Computed values

the Co1 Ni1(001) surface (Fd-3m) (5.2 Å slab) was studied in rev-vdW-DF2, where its magnetic moment equals 1.23 μB per atom. Within r²SCAN+D3(BJ), a 2D sheet of Sb2 Se1 Te2 (R3m) (1-layer) is found to have a cleavage energy of 0.36 J/m². the Cu1 In4(110) surface (Ccce) (5.4 Å slab) was studied in DFT-PBEsol, where its work function equals 4.19 eV. Within PBE+D3(BJ), a sheet of ScSb3Se2Te4 (Pm) (1 layer) (remark: doubtful) is found to have an electron affinity of 4.41 eV. the Fe2 La1 Si2(100) surface (I4/mmm) (4.1 Å slab) was studied in SevenNet-0 (machine-learned potential), where its surface energy equals 1.41 J/m². Within PBE+D3(BJ), a 2D sheet of aluminium oxyfluoride (Pmmn) (1-layer) is found to have an ionization energy of 7.91 eV. A neutral O vacancy (site 6 of 6) in monoclinic tungsten(VI) oxide (P21/c) (supercell of 32 atoms) was studied in optB86b-vdW, where its calculated gap between filled and empty levels equals 0.000 eV. the norsethite BaMgC2O6(11-20) surface (R-3m) (10.2 Å slab) was studied in DFT-PBE, where its calculated band gap equals 3.82 eV. Within revPBE, the ordered Ga0.5In0.5As0.5Sb0.5(11-20) surface (P3m1) (8.7 Å slab) (remark: doubtful: it includes the strain energy of another functional's geometry) is found to have a surface energy of 0.29 J/m². Within rev-vdW-DF2, a sheet of PtZnO2 (P4/nmm) (3 layers) (remark: doubtful) is found to have a hole mass (harmonic mean over directions) of 1.389 m_e. Within DFT-PBE, O-site H (site 1 of 4) in ordered Hf0.5Zr0.5NbO4 (P-4m2) (12.5% H substitution) is found to have a lattice constant c of 10.23 Å, a mean distance from the doped site to its 2 nearest neighbours of 2.042 Å and a change in volume per atom of -2.173 %. Within DFT-r2SCAN, a (110) film of Cu (about 9 Å thick, with Ni for the outermost Cu) is found to have a spin polarisation near the Fermi level of -62.62 % and a largest spin moment on one atom of 0.601 μB. Within DFT-r2SCAN, the scheelite-type hafnium germanate(101) surface (8.8 Å slab) is found to have an electron affinity of 2.55 eV. Within DFT-PBE, YNbO4 (P2/c) is found to have an electron effective mass of 1.85 electron masses. Within DFT-r2SCAN, Au3 Mg2 (P-3m1) is found to have a lattice constant a of 4.507 Å and a lattice constant c of 5.668 Å. hexagonal diamond silicon (P63/mmc) was studied in DFT-PBE, where its calculated smallest direct gap equals 1.058 eV. In the lab, Si (phase not stated) shows a smallest direct gap of 3.4 eV (4.2 K, at the Γ point). The (11-20) surface of Be3ZnS2Te2 (R3m) (3.8 Å film) was studied in DFT-PBE, where its calculated smallest direct gap equals 3.227 eV. cesium silver indium chloride double perovskite was studied in DFT-HSE06, where its calculated widest gap near the Fermi level equals 2.409 eV and its calculated gap between filled and empty levels equals 2.409 eV. the Au1 K1 S1(100) surface (Cmcm) (12.5 Å slab) was studied in PET-OMAD-S (machine-learned potential), where its surface energy equals 0.17 J/m². Within DFT-PBE, Al1 Ga1 N1 P1 (R3m) is found to have a lattice constant a of 3.549 Å, a lattice constant c of 17.54 Å, a density of 3.689 g/cm³, a mean distance to the nearest neighbour of 2.050 Å and a shortest distance between two atoms of 1.891 Å. galena (lead(II) sulfide) (Fm-3m) was studied in DFT (LDA), where its calculated widest gap near the Fermi level equals 0.323 eV and its calculated gap between filled and empty levels equals 0.323 eV. Experiment gives PbS (Fm-3m) a band gap of 0.41 eV (powder, diffuse reflectance). Within DFT-PBEsol, a neutral interstitial Li atom in As2 Ge1 K2 (Ibam) (pure-element reservoirs, 30-atom supercell) is found to have a formation energy of -0.05 eV. A neutral Si vacancy (site 8 of 9) in ordered Ge0.1Si0.9 (Cm) (supercell of 30 atoms) was studied in DFT-r2SCAN, where its calculated gap between filled and empty levels equals 0.000 eV. A neutral N vacancy (site 2 of 6) in ScGa2Al3N6 (Cm) (36-atom cell) was studied in DFT (LDA) (remark: doubtful), where its net spin moment of the cell equals 0.326 μB and its largest spin moment on one atom equals 0.039 μB. Nb-site Mo in Nb1 Sb1 Te4 (P2/m) (1 of 4 replaced) was studied in DFT-PBEsol, where its density of states within about 0.4 eV of the Fermi level equals 0.531 states/eV per atom. Within DFT (LDA), a neutral Al-on-Sb antisite in GaAl2As2Sb (P3m1) (24-atom cell, from the pure elements) (remark: doubtful) is found to have a formation energy of 1.81 eV. A neutral Se vacancy (site 1 of 4) in NbW3Se8 (Pmm2) (24-atom cell) was studied in GFN1-xTB (tight binding), where its density of states within about 0.4 eV of the Fermi level equals 0.192 states/eV per atom. the Ge3 Si2 Sn1(11-20) surface (P3m1) (slab thickness 6.1 Å, H-passivated) was studied in PET-OMAD-S (machine-learned potential), where its surface energy relative to the bulk and H2 molecules equals 0.216 J/m². Ge substituting for Al (site 2 of 2) in GaAl2N3 (P63mc) (1 in 16) was studied in PET-OMat-S (machine-learned potential), where its substitution energy equals 3.13 eV. ordered Mo0.5W0.5MnCo2P2 (Pm) was studied in DFT-PBEsol, where its density equals 9.113 g/cm³, its mean distance to the nearest neighbour equals 2.259 Å, its lattice constant a equals 5.794 Å, its lattice constant b equals 3.540 Å, its lattice constant c equals 6.657 Å and its β of the conventional cell equals 90.01 °. the chalcopyrite-type zinc tin antimonide(110) surface (4.4 Å slab) was studied in optB88-vdW, where its electron affinity equals 4.30 eV. Within DFT-PBE, the L10 PdPt(101) surface (13.5 Å slab) (remark: doubtful: it includes the strain energy of another functional's geometry) is found to have a surface energy of 1.35 J/m².